{"formula": "NaTi2BiO6", "sg": "R3", "xc": "PBEsol", "computed Eg [eV]": 2.7, "measured": "Bi0.5Na0.5TiO3 (rhombohedral perovskite, R3c): band gap = 3.3 eV"}
{"formula": "La2PtPdP2", "sg": "P-6m2", "case": "(0001)-plane biaxial strain: -1%", "xc": "SOGGA", "cell volume per atom [Å³ per atom]": 20}
{"formula": "PtAlSi", "sg": "F-43m", "xc": "r2SCAN", "ρ_calc [g/cm³]": 8.523, "mean nearest-neighbor separation [Å]": 2.511, "unit-cell parameter a [Å]": 5.798, "Si-site bond length averaged over the 4 nearest neighbours [Å]": 2.511}
{"formula": "Ti3P", "sg": "Pm-3n", "xc": "TM", "cell volume per atom [Å³ per atom]": 15}
{"formula": "TaWV2S8", "sg": "Pmm2", "case": "(010)-plane biaxial strain: +0.8%", "xc": "r2SCAN", "computed Eg [eV]": 0.0}
{"formula": "W (tungsten)", "sg": "Im-3m", "case": "[111] axis strained uniaxially by -0.5%", "xc": "EAM (force field)", "elastic strain energy [meV/atom]": 0.513, "σ (uniaxial, tension positive) [GPa]": -2.154}
{"formula": "Rb2GaF5", "sg": "P4/mmm", "xc": "HISS", "bulk modulus B [GPa]": 25}
{"formula": "Al2Ga4PAs5", "sg": "Pmm2", "xc": "TASK", "remark": "doubtful", "effective mass of electrons [m0]": 0.20}
{"formula": "KTlS3", "sg": "Cmc21", "case": "+3.38% shear strain between [001] and [010]", "xc": "PBEsol", "remark": "doubtful", "average high-frequency dielectric constant": 7.758, "static refractive index n(0) averaged over directions": 2.785}
{"formula": "ordered MgCl0.5I1.5", "sg": "Pm", "xc": "PET-OMAD-S+D3(BJ) (machine-learned potential)", "highest zone-center phonon frequency of the computed cell [1/cm]": 289.2}
{"formula": "FrPtF6", "sg": "R-3m", "xc": "vdW-DF-cx", "D(E) averaged from about 0.2 eV below to about 0.2 eV above EF [states/eV per atom]": 1.643}
{"formula": "RbPtO6I", "sg": "P312", "xc": "HSE06", "computed direct gap Eg,dir [eV]": 3.880}
{"formula": "ordered Cd0.25Zn0.75Se0.25Te0.75", "sg": "R3m", "xc": "PET-OMAD-S (machine-learned potential)", "elastic modulus C44 [GPa]": 17.65, "VRH Poisson's ratio": 0.315, "isotropic aggregate VP [km s⁻¹]": 3.671, "transverse sound velocity vt of the polycrystalline aggregate [km s⁻¹]": 1.907, "elastic-constant Debye temperature TD [K]": 209.2}
{"formula": "BaCaCu", "sg": "P4/nmm", "case": "constrained to the BaCaZn lattice", "xc": "r2SCAN", "phonon resistivity ρph perpendicular to c at T = 300 K [μΩ-cm]": 44.93, "ρc (phonon-limited, 300 K) [μΩ-cm]": 47.88, "electron-phonon coupling parameter": 0.503, "electron MFP at 300 K [nm]": 4.798}
{"formula": "ordered In0.8Al0.2As0.8Sb0.2", "sg": "R3m", "xc": "r2SCAN", "ρ_calc [g/cm³]": 5.261, "mean nearest-neighbor separation [Å]": 2.608, "unit-cell parameter a [Å]": 4.331, "lattice parameter c [Å]": 52.92, "Al-site bond length averaged over the 4 nearest neighbours [Å]": 2.607}
{"formula": "GeSi3", "sg": "R-3", "case": "+1% biaxial strain in the (0001) plane", "xc": "PBEsol", "cell volume per atom [Å³ per atom]": 19}
{"formula": "Sc4SiSeS2", "sg": "P2/m", "xc": "r2SCAN", "cell volume per atom [Å³ per atom]": 19}
{"formula": "BiNbO4 (bismuth niobate)", "sg": "P2/c", "xc": "r2SCAN", "low-frequency dielectric constant": 62, "measured": "BiNbO4 (Pnna): static permittivity = 41.5 (ceramic, microwave, with 0.4 wt% B2O3 sintering aid, sintered 960 C)"}
{"formula": "SrZrN2", "sg": "R-3m", "xc": "HSE06", "computed direct gap Eg,dir [eV]": 1.686}
{"formula": "HfO2", "sg": "Pmn21", "xc": "r2SCAN", "unit-cell parameter a [Å]": 3.423, "cell length b [Å]": 5.161, "lattice parameter c [Å]": 3.785, "ρ_calc [g/cm³]": 10.45, "mean nearest-neighbor separation [Å]": 2.073, "shortest O–neighbor distance in the first coordination shell [Å]": 2.065, "measured": "HfO2 (phase not stated): density = 10.2 g/cm³"}
{"formula": "CsRbThSrS4", "sg": "P2/m", "xc": "r²SCAN+SOC", "computed Eg [eV]": 2.7}
{"formula": "Ca3CuAl3Sn2", "sg": "P-62m", "xc": "PET-OMAD-S (machine-learned potential)", "formation energy per atom [eV per atom]": -0.4}
{"formula": "InAu2Sb", "sg": "Pm", "xc": "r2SCAN", "D(E) averaged from about 0.2 eV below to about 0.2 eV above EF [states/eV per atom]": 0.384, "mean Fermi speed [10⁵ m/s]": 9.411}
{"formula": "Ga2AlPAs2", "sg": "I-4m2", "case": "(001)-plane biaxial strain: +0.8%", "xc": "r²SCAN+D3(BJ)", "computed Eg [eV]": 1.7}